Experimentally, Na5Al3F14 (P4/mnc) has a = 7.014, c = 10.402 Å (chiolite, single crystal, 298 K, X-ray diffraction). At the HSEsol level, chiolite (Na<sub>5</sub>Al<sub>3</sub>F<sub>14</sub>) shows a lattice constant a of 6.945 Å and a lattice constant c of 10.350 Å.

According to DFT (r2SCAN), HfAu2 (I4/mmm) has an energy of formation of -0.6 eV per atom.

Measurements on YN (Fm-3m) find a volume of 14.65 Å³/atom (diffraction). At the PBE0 level, rock-salt YN (Fm-3m) shows a volume of 15 Å³ per atom.

At the DFT (PBE) level, KTP-type RbTiO(AsO<sub>4</sub>) shows an energy of formation of -2.1 eV per atom.

As measured, Pb5Ge3O11 (P3) has a C33 of 93 GPa (298 K, ultrasonic pulse superposition), a C44 of 22.3 GPa (298 K, ultrasonic) and a C66 of 21.1 GPa (298 K, ultrasonic). At the BEEF-vdW level, Pb<sub>5</sub>Ge<sub>3</sub>O<sub>11</sub> (P3) shows an elastic constant C33 of 65.6 GPa, an elastic constant C44 of 16.8 GPa and an elastic constant C66 of 18.7 GPa.

Experiment gives Zn2GeO4 (R-3) a = 14.233, c = 9.526 Å (undoped, XRD Rietveld refinement). At the HSEsol level, Zn<sub>2</sub>GeO<sub>4</sub> (R-3) shows a lattice constant a of 14.162 Å and a lattice constant c of 9.454 Å.

At the BEEF-vdW level, Fe<sub>2</sub>BP<sub>3</sub>O<sub>12</sub> (P6<sub>3</sub>/m) shows an energy of formation of -2.0 eV per atom.

According to vdW-DF-cx, L21 Ni<sub>2</sub>HfAl has a net moment of 0.0 μB per atom.